Calculated properties

When Pd2GeSi (Pmc21) (+1% uniaxial strain along [001]) is calculated with GGA-PBEsol, the mean atomic volume is 15 Å^3/atom. When zinc-blende Si₀.₅Sn₀.₅ is calculated with PET-MAD-S 1.6 (machine-learned potential), the mean atomic volume is 27 Å^3/atom. When the indium gallium nitride InGa₂N₃ (P3m1, trigonal) is calculated with DFT-LDA, the mean atomic volume is 13 Å^3/atom. We ran GGA-PBE on the lanthanum iron cobalt silicide La₂FeCoSi₂ (P4̄m2, tetragonal) (-1.5% biaxial strain parallel to (100)) and found that its mean atomic volume is 20 Å^3/atom. When 312 MAX phase Ti₃C₂Ge (external pressure of 4.5 GPa) is calculated with GGA-PBEsol, the mean atomic volume is 12 Å^3/atom. When ordered Hf₀.₂Ti₀.₈N (I4/m, tetragonal) (-4.5% biaxial strain parallel to (100)) is calculated with GFN1-xTB (tight binding), the mean atomic volume is 9 Å^3/atom. Measurements on CuAl2 (I4/mcm) find a volume of 14.96 Å³/atom (diffraction). When intermetallic CuAl₂ (Cmmm, orthorhombic) is calculated with PET-MAD-S 1.6 (machine-learned potential), the mean atomic volume is 14 Å^3/atom. When the hafnium niobium nitride HfNb₅N₆ (P6̄m2, hexagonal) (ε_[112̄0] = +2.4%, uniaxial) is calculated with MACE-MPA-0 (machine-learned potential), the mean atomic volume is 11 Å^3/atom. We ran GGA-PBEsol on ordered Ga₀.₅Al₀.₅As₀.₅Sb₀.₅ (R3m, rhombohedral) and found that its mean atomic volume is 26 Å^3/atom. We ran SevenNet-l3i5 (machine-learned potential) on Cd6SSe5 (R3) and found that its mean atomic volume is 29 Å^3/atom. As measured, Si2N2O (Cmc21) has a volume of 11.81 Å³/atom (diffraction). We ran SevenNet-0 (machine-learned potential) on Si2N2O (Cmc21) and found that its mean atomic volume is 12 Å^3/atom. When 2H-WTe₂ (P6₃/mmc, hexagonal) (-1.5% biaxial strain parallel to (0001)) is calculated with vdW-DF2, the mean atomic volume is 29 Å^3/atom. We ran DFT-LDA on Cd4SSeTe2 (Pm) and found that its mean atomic volume is 29 Å^3/atom. We ran BLYP on IrPd2Au3 (C2/m) and found that its mean atomic volume is 18 Å^3/atom. When ordered Ga₀.₅Al₀.₅N (Pmc2₁, orthorhombic) is calculated with SevenNet-l3i5 (machine-learned potential), the mean atomic volume is 11 Å^3/atom. When Pb2SnS2Se (P3m1) is calculated with revPBE, the mean atomic volume is 28 Å^3/atom. Experiment gives InGaO3 (P63/mmc) a volume of 11.42 Å³/atom (diffraction). We ran r2SCAN meta-GGA on the indium gallium oxide InGaO₃ (I4/mcm, tetragonal) and found that its mean atomic volume is 11 Å^3/atom. When LaOs3Sn2 (P6/mmm) is calculated with PET-OMat-S (machine-learned potential), the mean atomic volume is 20 Å^3/atom. When the hafnium tungsten nitride HfWN₂ (Ama2, orthorhombic) is calculated with GGA-PBE, the mean atomic volume is 11 Å^3/atom. When the yttrium scandium indium nitride YSc₂In₂N₅ (R3m, rhombohedral) is calculated with GGA-PBE, the mean atomic volume is 13 Å^3/atom. When the silver copper oxide AgCuO (Cmme, orthorhombic) is calculated with MACE-MPA-0 (machine-learned potential), the mean atomic volume is 16 Å^3/atom. Experimentally, unstrained Cs2RbBiF6 (Fm-3m) has a volume of 22.96 Å³/atom (diffraction). We ran GGA-PBE on the cesium rubidium bismuth fluoride Cs₂RbBiF₆ (Fm3̄m, cubic) (+0.8% biaxial strain parallel to (001)) and found that its mean atomic volume is 25 Å^3/atom. When SnGe₂Se₃ (P3m1, trigonal) is calculated with GGA-PBEsol, the mean atomic volume is 23 Å^3/atom. When ordered W₀.₅Mo₀.₅STe (P3m1, trigonal) (-2% biaxial strain parallel to (0001)) is calculated with PBE+D3(BJ), the mean atomic volume is 20 Å^3/atom.